DFT results

| Compound | Symmetry | System | Method | Remark | Result | measured |
|---|---|---|---|---|---|---|
| MgCu2TiS4 | I-4 | - | AM05 | - | elastic stiffness constant C44 20.73 GPa; Γ-point frequency of the computational cell's topmost phonon branch 408.6 cm-1; Voigt-Reuss-Hill Poisson ratio ν_VRH 0.398; polycrystalline longitudinal elastic wave velocity v_l 5.367 km/s; polycrystalline transverse sound velocity 2.206 km/s; Θ_D (elastic) 276.3 K | - |
| TiMnRh2 | P4/mmm | point defect Ni_{Mn}, site fraction 1/8 | PET-OMat-S (machine-learned potential) | - | substitutional energy 0.45 eV | - |
| AuTlBr4 | C2/m | 2D form, N = 3 layers | HISS+SOC | - | CBM depth below vacuum 5.63 eV | - |
| NbRhNi2 | P4/mmm | - | r2SCAN meta-GGA | - | volume per atom 12.9 A^3/atom | - |
| InBi4Se7 | P-3m1 | - | r²SCAN+D3(BJ) | - | cell length a 4.148 angstrom; c 22.82 angstrom | - |
| HfCoNiSi3 | R3m | neutral Co interstitial, 24-atom cell | r2SCAN meta-GGA | - | DOS near E_F (about ±0.4 eV) 0.324 states/eV per atom | - |
| Rh2S3 | Pbcn | (010) surface, 8.9 Å film | HSE06 hybrid DFT | - | theoretical minimum direct energy gap 0.732 eV | bulk Rh2S3 (Pbcn): band gap 0.8 eV (300 K, thermal activation) |
| PbSnPo2 | R-3m | (10-10) surface, film 8.0 angstroms in thickness | HSE06 hybrid DFT | - | theoretical energy band gap 0.87 eV | - |
| MgVI4 | R-3m | - | HSE06+D3(BJ) | - | theoretical widest DOS gap near the Fermi level E_F 3.653 eV; theoretical ε(lowest unoccupied) − ε(highest occupied) 3.653 eV; maximum local spin moment 2.838 μB | - |
| VNi | P4/nmm | - | r2SCAN meta-GGA | - | theoretical energy band gap 0.00 eV | - |
| Ba5Bi2P | P-1 | neutral Bi vacancy, 32-atom cell, from the pure elements | DFT (PBEsol) | - | formation energy E_f 3.01 eV | - |
| cobalt phosphoselenide | Pca2_1 | (010) surface, film 11.1 angstroms in thickness | HISS | doubtful: it includes the strain energy of another functional's geometry | surface energy σ 0.80 J m-2 | - |
| SrFe2ZrO6 | Pmn21 | (110) surface, 8.8 Å film | WC | not the ground state | DOS near E_F (about ±0.2 eV) 0.348 states/eV per atom; spin polarization around the Fermi energy -88.18 %; maximum local spin moment 3.818 μB | - |
| MgAg2TiSe4 | I-4 | - | MACE-MPA-0 (machine-learned potential) | - | volume per atom 27.2 A^3/atom | - |
| SrLaZn2Si2 | P-3m1 | - | TASK | - | DOS near E_F (about ±0.2 eV) 0.319 states/eV per atom | - |
| AgCu6 | Immm | (100) surface, film 6.6 angstroms in thickness | DFT (PBEsol) | - | surface energy σ 1.72 J m-2 | - |
| Ru2Ag3Cu3 | C2/m | - | HSE06 hybrid DFT | - | theoretical energy band gap 0.00 eV | - |
| Ge5Si3 | P-4m2 | point defect In_{Ge} (site 3 of 3), site fraction 1/20 | HSE06 hybrid DFT | doubtful: it includes the strain energy of another functional's geometry | substitutional energy 1.04 eV | - |
| cobalt diselenide | - | (001) thin film, ~10 Å thick, outermost Se replaced by S | MS-B86bl | - | E_vac − E_F 5.13 eV | - |
| Ga3PAsSb | P3m1 | point defect P_{Ga}⁰ (next to 3 As and 1 P), supercell size: 36 atoms, reference: pure elements | MACE-MPA-0 (machine-learned potential) | - | formation energy E_f 1.95 eV | - |
| Sc2In3GaN6 | P3m1 | point defect Ge_{In} (site 1 of 3), site fraction 1/9 | DFT (PBEsol) | - | theoretical widest DOS gap near the Fermi level E_F 1.044 eV; theoretical ε(lowest unoccupied) − ε(highest occupied) 0.000 eV | - |
| Ti4NbGa3 | I4/mmm | point defect Al_{Ga} (14-fold site), site fraction 1/12 | r2SCAN meta-GGA | - | substitutional energy 0.26 eV | - |
| SrCa4Mg | P4/mmm | (101) surface, 11.6 Å film | PET-MAD-S 1.6 (machine-learned potential) | - | surface energy σ 0.58 J m-2 | - |
| MgCd2ZnTeS3 | Cm | - | r2SCAN meta-GGA | - | volume per atom 25.4 A^3/atom | - |